Calculated properties

r²SCAN gives LaNd<sub>2</sub>Ir (Pnma) a calculated density of 8.40 g/cm³, an energy above the lowest-energy combination of other phases of -4 meV atom⁻¹ and an electronic DOS g(E<sub>F</sub>) of 0.97 per eV per atom.

r²SCAN predicts that the (331) surface of IrGa2 (Fm-3m) has a WF of 4.55 eV.

r²SCAN gives CsK<sub>2</sub>Ag<sub>2</sub>H<sub>4</sub>I<sub>4</sub>F<sub>5</sub> (P-42m) a calculated density of 3.98 g/cm³, an energy above the lowest-energy combination of other phases of 6 meV atom⁻¹ and an atomisation energy per atom of 3.06 eV per atom.

RPA, on RPBE's structures gives Zr<sub>7</sub>C<sub>3</sub>S<sub>6</sub>(0001) (P-31m) (sites: 2) an adsorption energy of CO in the random phase approximation of -1.03 eV.

r2SCAN with independent particles and HSE06's gap, where absorption reaches 1 per μm predicts that AgHgVO<sub>4</sub> (C2/c) (gap: HSE06, wavelength: 352, thickness: 500) has a threshold energy hν for an absorption coefficient of 1 per micron of 3.14 eV.

HSE06 gives YAlO3 (Pnma) a Heyd–Scuseria–Ernzerhof (HSE06) bulk modulus B of 210 GPa, a modulus of rigidity from HSE06 of 125 GPa and a modulus of elasticity (HSE06) of 314 GPa. Measurements on it find a bulk modulus of 192 GPa (isothermal equation of state from diffraction to 8.8 GPa).

r2SCAN+U+rVV10 gives CuReO<sub>4</sub> (P-1) a calculated density of 6.68 g/cm³ and an energy above the lowest-energy combination of other phases of 33 meV atom⁻¹. Experimentally, CuReO4 (phase not stated) has a density of 5.7 g/cm³.

r²SCAN gives SrRuGe<sub>3</sub> (I4mm) an incompressibility of 86 GPa.

r²SCAN gives Tb<sub>6</sub>FeSb<sub>2</sub> (P-62m) a volume of 27.4 Å3/atom.

r²SCAN gives Mn<sub>2</sub>GeO<sub>6</sub> (P-31m) a net magnetization of 0.00 Bohr magnetons per atom.

r²SCAN gives the (011) surface of Sc4Zr2Cu8Be12Zn3 (C2/m) a surface energy of 2.03 J/m2.

r²SCAN gives YHf<sub>2</sub>Re<sub>6</sub> (P6<sub>3</sub>/mmc) a formation energy from the elements of -0.36 eV per atom.

r²SCAN gives the (001) surface of AgO (I41/a) a surface energy of 0.88 J/m2.

r2SCAN+rVV10 gives RbCuSiS3 (C2/m) a volume of 25.6 Å3/atom.

r²SCAN predicts that La<sub>3</sub>Rh<sub>2</sub>O<sub>7</sub>(100) (Cmc2<sub>1</sub>) has a WF of 1.68 eV.

r2SCAN+rVV10 predicts that ordered TaGa<sub>2.5</sub>Al<sub>0.5</sub> (I-4m2) has a net magnetization of 0.00 Bohr magnetons per atom.